Simulation summary

We ran GGA-PBEsol on Y2Si2Se7 (C2/m) and found that its wavenumber of the lowest-lying optical phonon at the Brillouin zone centre (negative if imaginary) is -121.3 1/cm.

We ran GGA-PBEsol on Rh3Au (Cmmm) and found that its V/N is 14.3 A^3/atom.

We ran r²SCAN on FeAlO4 (P21/c) (remark: not the ground state) and found that its average Fe-site bond length (6 nearest neighbors) is 1.843 Å.

When a free-standing 2D crystal of lead(II) iodide is calculated with WC, the directionally averaged hole effective mass (harmonic mean) is 1.137 m0.

When B3N2P (Fmm2) is calculated with GFN1-xTB (tight binding), the calculated minimum direct energy gap is 0.993 eV.

We ran r²SCAN on Mo4IrRhCu2 (P4/mmm) and found that its K0 is 260 GPa.

We ran MACE-MPA-0 (machine-learned potential) on Ti6MoCu (Cmmm) and found that its relative energy E_rel (reference: I4/mmm ordering) is 8.610 meV/atom.

When CaVS3 (Cmc21) is calculated with WC, the D(E) averaged from about 0.2 eV below to about 0.2 eV above EF is 0.488 states/eV per atom, the spin polarisation near the Fermi level is 75.83 % and the maximum atom-resolved spin moment is 0.620 μ_B.

When CrRuGa (P3m1) is calculated with MACE-MPA-0 (machine-learned potential) (remark: without LO-TO splitting), the highest phonon wavenumber at q = 0 (without LO–TO splitting) is 234 1/cm.

In experiments on VTe2 (C2/m), the volume is 24.47 Å³/atom (diffraction). When vanadium ditelluride (P-3m1) is calculated with LDA (remark: doubtful), the V/N is 22.9 A^3/atom.

We ran r²SCAN on RbAlI4O12 (C2) (remark: doubtful) and found that its directionally averaged hole effective mass (harmonic mean) is 2.722 m0.

We ran GGA-PBEsol on Fe5Co6Ga (Cmmm) and found that its density ρ is 8.774 g/cm^3, its mean distance to the closest neighbouring atom is 2.413 Å, its cell parameter a is 3.973 Å, its b-axis lattice constant is 11.94 Å, its c is 5.606 Å and its average Fe-site bond length (8 nearest neighbors) is 2.428 Å.

When W2AlC (P63/mmc) is calculated with HSE, the D(E) averaged from about 0.2 eV below to about 0.2 eV above EF is 0.400 states/eV per atom, the Hill-averaged shear modulus GH is 131.1 GPa, the Young's modulus E in the Hill approximation is 331.1 GPa, the C11 is 386.2 GPa, the C12 is 112.5 GPa and the C13 is 175.1 GPa.

We ran MACE-MPA-0 (machine-learned potential) on Ba3Ni2O6 (I4/mmm) (-2.4% isotropic strain within the (100) plane) and found that its strain energy Es is 8.343 meV/atom and its average in-plane stress (σxx + σyy)/2 (tensile > 0) is -3.601 GPa.

When C6F8O4 (P-1) (at 4.5 GPa) is calculated with HSE06+D3(BJ) (remark: without LO-TO splitting), the highest phonon wavenumber at q = 0 (without LO–TO splitting) is 1882 1/cm.

We ran GGA-PBEsol on Mn2CoSn (F-43m) (at 15 GPa) and found that its V/N is 12.1 A^3/atom.